Computed values

Within DFT-r2SCAN, PdO (#225) is found to have a volume of 11.3 Å^3/atom. In the lab, PdO (P42/mmc) shows a volume of 12.23 Å³/atom (diffraction). Within DFT-r2SCAN, Li$_4$Co$_3$OF$_8$ (#8) (+2% biaxial strain in the (100) plane) is found to have a largest atomic spin magnetic moment of 2.626 μ_B, a strain energy of 4.255 meV/atom and a ⟨σ$_∥$⟩ (tension positive) of 3.557 GPa. MgCdZn3Se5 (R3m) (on the lattice of MgCdZn3S5) was studied in RPBE, where its computed electronic band gap equals 1.85 eV. Within DFT-PBEsol, HgSO4 (F-43m) is found to have a mass density of 3.294 g/cm3, an average nearest-neighbour interatomic distance of 1.594 Å, a lattice parameter along the a axis of 8.426 Å and a ⟨d⟩ from the Hg site to its 4 NNs of 2.170 Å. Measurements on HgSO4 (rhombic, Pmn21) find a density of 6.47 g/cm³ (293 K). Within GW (G0W0@PBE), SrCaO$_2$ (#187) is found to have a computed minimum direct band gap of 4.856 eV. Bi$_2$O$_3$ (#167) (on the lattice of Cr2O3) was studied in DFT-PBEsol, where its average DOS within approximately ±0.2 eV of the Fermi level equals 0.090 states/eV per atom. Within DFT-r2SCAN, InBiS$_2$ (#187) (remark: doubtful: it includes the strain energy of another functional's geometry) is found to have a formation energy from the elements of -0.15 eV per atom. PdNi (#166) was studied in WC (remark: doubtful: it includes the strain energy of another functional's geometry), where its formation energy from the elements equals 0.09 eV per atom.